Simulation summary

Compound & Space group & System & Theory & Calculated smallest direct gap [eV] & observed \\
\hline
In3Al2GaP3As3 & Cm & -3% uniaxial strain along [001], other dimensions held & GLLB-SC & 2.152 & - \\
high-temperature tetragonal niobyl phosphate & - & (001)-plane biaxial strain: -2% & HSE06@PBE & 5.753 & - \\
w-BN & P63mc & +3% biaxial strain in the (0001) plane & GW (G0W0@PBE) & 9.702 & BN (hexagonal (h-BN), P63/mmc): smallest direct gap = 6.45 eV (film, doped, 300 K, photocurrent excitation spectroscopy) \\
Al1 N2 Sc1 & C2/m & - & HSEsol & 2.293 & - \\
B-Ta2O5 & C2/c & - & BLYP & 3.078 & Ta2O5 (Amm2): band gap = 4.0 eV (powder, diffuse reflectance) \\
paraelectric lithium metaniobate & - & (0001)-plane biaxial strain: -1.5% & GGA-PBEsol & 2.705 & unstrained LiNbO3 (R3c): smallest direct gap = 3.9 eV (single crystal, 298 K, direct transition) \\
KLaHf2O6 & Pmm2 & - & MS2 & 4.013 & - \\
Ge1 Si11 & Cm & - & HSE06@PBE & 1.202 & - \\
Hf1 O10 Zr4 & I4/m & (100)-plane biaxial strain: +1.5% & HSE & 5.104 & - \\
SiO2 & P6422 & -0.5% uniaxial strain along [11-20] & AM05 & 5.999 & unstrained SiO2 (P42/mnm): optical gap = 8.75 eV (single crystal, 290 K, optical absorption threshold) \\
chalcopyrite ZnSiAs2 & I-42d & - & HSE06@PBE & 1.749 & smallest direct gap = 2.13 eV (chalcopyrite, 300 K, A transition, pseudodirect material) \\
B3 zinc monoxide & - & - & PW91 & 0.655 & band gap = 3.27 eV (zinc blende) \\